DFT results

[DFT (PBEsol)] Cd3Mg3O8Zn2 in No. 99: incompressibility = 152 GPa
[PET-OMat-S (machine-learned potential)] Mo2N3TiZr6 in No. 12: isotropic shear modulus μ (Hill approximation) = 48.59 GPa, E_VRH = 130.4 GPa, maximum zone-centre phonon frequency ω_max of the modelled cell = 672.7 cm-1, ΔH_mix relative to MoZr2N (Immm) and TiZr2N (Immm) = -11.14 meV per atom, Poisson's ratio (Hill) = 0.342, longitudinal wave speed cL in a polycrystal = 5.436 km s⁻¹
[DFT (PBEsol)] CaIn2Sn8Sr in No. 12: V/N = 27.6 Å3/atom
[r2SCAN meta-GGA] GePd3Sr2 in No. 166: DOS near EF (about ±0.2 eV) = 0.417 states/eV per atom, isotropic shear modulus μ (Hill approximation) = 24.75 GPa, E_VRH = 67.62 GPa, stiffness matrix element C11 = 134.2 GPa, stiffness matrix element C12 = 51.27 GPa, stiffness matrix element C13 = 60.90 GPa
[HSE06 hybrid DFT] AgAl4Cu2Ir in No. 156: V/N = 15.1 Å3/atom
[PBE0] CaMg5Se6 in No. 12: calculated direct band gap = 4.046 eV
[DFT (PBEsol)] ilmenite-type zinc metagermanate, (11-20)-plane biaxial strain: -1.5%: lowest zone-centre optic mode frequency (negative when imaginary) = 133.1 cm-1, ε∞ (isotropic average) = 4.432, directionally averaged long-wavelength refractive index = 2.105
[r2SCAN+rVV10] ordered Cd0.8Hg0.2Te in No. 119: calculated E_gap = 0.73 eV; vs lab value: Cd0.8Hg0.2Te (alloy, F-43m): band gap = 1.05 eV (300 K, optical transmission)